DFT results

[DFT-r2SCAN] CaSn2Sb [P4/mmm], -1.5% biaxial strain in the (001) plane: volume = 27 Å³/atom
[SevenNet-l3i5 (machine-learned potential)] trigonal Cd2OS [P3m1], under 0.5 GPa pressure: volume = 21 Å³/atom
[PET-OMat-S (machine-learned potential)] trigonal silver lithium rhodium hydride Ag2LiRhH6 [P-3m1]: volume = 12 Å³/atom
[DFT-r2SCAN] tetragonal TaNb5Mo4Rh2 intermetallic [I4/mmm]: volume = 16 Å³/atom
[DFT (LDA)] YCuP [P-6m2]: volume = 17 Å³/atom
[SCAN+rVV10] HfZrZn2 [P4/mmm]: volume = 18 Å³/atom
[DFT-PBEsol] TiCu2 [P6/mmm]: volume = 13 Å³/atom
[SevenNet-0 (machine-learned potential)] tetragonal Cs2GeF4Br2 [I4/mmm]: volume = 30 Å³/atom
[HISS+SOC] tetragonal magnesium gold tin telluride MgAu2SnTe4 [I-4]: volume = 32 Å³/atom
[rigid-ion Morse (force field)] tetragonal magnesium zinc oxide Mg5Zn2O7 [I4/mmm], under 5 GPa pressure: volume = 9 Å³/atom
[DFT-HSE06] BaN2 [I4/mmm]: volume = 18 Å³/atom; vs experiment: BaN2 (C2/c): volume = 18.39 Å³/atom (295 K, diffraction)
[HISS+SOC] Tl2PbCl6 [P-3m1]: volume = 32 Å³/atom
[DFT-PBEsol] InGa4P2Sb3 [R3m]: volume = 26 Å³/atom
[DFT-r2SCAN] hexagonal tantalum molybdenum nitride Ta3MoN4 [P-6m2]: volume = 11 Å³/atom
[DFT-PBEsol] orthorhombic MnTiBaSb2O [Pmmm]: volume = 22 Å³/atom
[DFT-HSE06] MgZrTeO6 [P312]: volume = 12 Å³/atom
[MACE-MPA-0 (machine-learned potential)] tetragonal hafnium cobalt boride HfCo2B2 [I4/mmm]: volume = 10 Å³/atom
[MACE-MPA-0 (machine-learned potential)] tetragonal silver copper silicide Ag2CuSi [P4/mmm]: volume = 16 Å³/atom
[DFT-r2SCAN] cubic magnesium zinc oxide Mg3ZnO4 [P-43m]: volume = 12 Å³/atom
[DFT-r2SCAN] monoclinic In2AgNaS2Te2 [C2]: volume = 30 Å³/atom
[vdW-DF2] rhombohedral Al2In3P4Sb [R3m]: volume = 28 Å³/atom
[DFT (LDA)] chalcopyrite-type CuPN2, -3.6% axial strain in the [001] direction: volume = 9 Å³/atom
[DFT-PBEsol] trigonal TaTi2Co9 intermetallic [P-3m1]: volume = 11 Å³/atom
[DFT-HSE06] orthorhombic HfZrTi4 intermetallic [Immm]: volume = 19 Å³/atom